Simulation summary

Compound & Symmetry & System & measured & Functional & Result \\
\hline
rhombohedral TiMg$_2$GeO$_6$ & R3 & (0001) biaxial strain, ε = -0.8% & - & MACE-MPA-0 (machine-learned potential) & energy relative to the unstrained cell 1.644 meV/atom; mean in-plane stress, positive in tension -3.200 GPa \\
wurtzite MgO & - & - & MgO (Fm-3m): volume 9.34 Å³/atom (296 K, diffraction) & r²SCAN & volume 11.7 Å³ per atom \\